With r²SCAN+D3, we obtain for hexagonal Er in No. 194 a volume of 30 Å3/atom. As measured, it has a volume of 30.64 Å³/atom (diffraction).